According to PBE, Li3VGa2As3 (C2/c) has a largest atomic spin magnetic moment of 2.240 μB.
According to MACE-MPA-0 (machine-learned potential), InAl3O6 (R3) (-2% biaxial strain in the (0001) plane) has a strain energy per atom of 11.92 meV per atom and a mean in-plane normal stress in the tension-positive convention of -10.15 GPa.
At the PBE level, BaTiTe2H2 (Pmm2) (+1.5% isotropic strain within the (100) plane) shows a maximum first-shell bond length around hydrogen of 2.053 Å and an out-of-plane strain normal to (100) of -0.719 %.
At the LDA level, hcp copper (P6_3/mmc) (+3% axial strain in the [11-20] direction) (remark: without LO-TO splitting) shows a top zone-centre optical mode of 272 cm^-1.
At the GW (G₀W₀@LDA) level, In2AlP2As (P3m1) (external pressure of 6 GPa) shows a computed minimum vertical band gap of 1.324 eV.
At the HSE06 level, HfZr3O8 (Pm) shows a computed minimum vertical band gap of 6.071 eV.
According to r2SCAN, Ti3TaNb4Ru8 (P4mm) (external pressure of 16 GPa) has a mean density of states in a window of roughly ±0.4 eV centred on E_F of 0.687 states/eV per atom.
At the TPSS level, Ba2Ag2CSe (P-6m2) (external pressure of 1.5 GPa) (remark: doubtful) shows a mean density of states in a window of roughly ±0.2 eV centred on E_F of 0.086 states/eV per atom.
According to WC, rock-salt cadmium(II) telluride has an average volume per atom of 26.8 Å³/atom. When CdTe (F-43m) is measured, the volume is 34.01 Å³/atom (diffraction).
At the PBE level, zirconium disulphide (I4_1/amd) shows a crystallographic density D_x of 3.542 g/cm3, an average nearest-neighbor distance of 2.549 Å, an a-axis length of 5.089 Å, a cell parameter along the c axis of 11.25 Å and a mean S-site bond distance (CN = 3) of 2.555 Å. When ZrS2 (P-3m1) is measured, the density is 3.81 g/cm³.
According to PBE, KNbS3 (R3m) has an a-axis length of 6.923 Å, a cell parameter along the c axis of 8.705 Å, a crystallographic density D_x of 3.146 g/cm3, an average nearest-neighbor distance of 2.510 Å, a d_min(S–first shell) of 2.278 Å and a maximum first-shell bond length around sulfur of 2.278 Å.
According to PBEsol, Ti3Mo3C2O4 (P-3m1) (on the lattice of Ti3Mo3C2N4) (remark: doubtful: the average over energy may be far from the value at the Fermi level itself, and can even change the other way) has a mean density of states in a window of roughly ±0.4 eV centred on E_F of 0.484 states/eV per atom.
According to PBE, CuSbOS (R3m) (external pressure of 4 GPa) (remark: without LO-TO splitting) has a top zone-centre optical mode of 317 cm^-1.
According to PBEsol+D3(BJ), Cd2AsCl (P3m1) (remark: doubtful: it relaxed to a cell whose proportions differ from the given one's by over 8%) has an elastic tensor component C44 of 6.13 GPa and a Poisson's ratio (Voigt–Reuss–Hill average) of 0.448.
According to PBEsol, LiBGeO4 (I-4) (-2.4% isotropic strain within the (001) plane) has a lowest optical-branch frequency at the BZ center (negative for an imaginary mode) of 230.8 cm^-1.
According to rSCAN, Co2Ag2AlAs (P3m1) has a mean density of states in a window of roughly ±0.2 eV centred on E_F of 0.548 states/eV per atom and a spin polarization ratio near the Fermi energy of -38.43 %.
According to PBE+U, Sr2TiSnO6 (P4/mmm) has a computed bandgap of 2.27 eV.
According to GFN1-xTB (tight binding), zinc-blende SiGe has a Hill shear modulus of 39.08 GPa, a VRH-averaged elastic modulus E of 100.2 GPa and a relative energy E_rel (reference: I-4m2 structure) of 18.36 meV per atom.
According to PET-OMat-S+D3(BJ) (machine-learned potential), CdHgAsBr (R3m) (remark: without LO-TO splitting) has a top zone-centre optical mode of 206 cm^-1.
According to LDA, Zn4TeSSe2 (P3m1) (-1% isotropic strain within the (0001) plane) (remark: doubtful: the gap is so narrow that the bands may be inverted) has a hole eff. mass (directional harmonic avg.) of 0.255 m_e.
At the B3LYP level, MoSSe (P-6m2) (external pressure of 1 GPa) shows a computed minimum vertical band gap of 1.778 eV.
At the RPBE level, Mn2NiPdSb2 (R3m) (remark: doubtful: it includes the strain energy of another functional's geometry) shows a formation energy from the elements of -0.24 eV per atom.
According to PBE+D3(BJ), Ti2CO2 (I4/mmm) (external pressure of 6 GPa) has an a-axis length of 3.815 Å, a cell parameter along the c axis of 7.806 Å, a crystallographic density D_x of 4.086 g/cm3 and an average nearest-neighbor distance of 2.030 Å.
At the HSE06@PBE level, Li4H4SeSO10 (P1) shows a computed bandgap of 6.41 eV.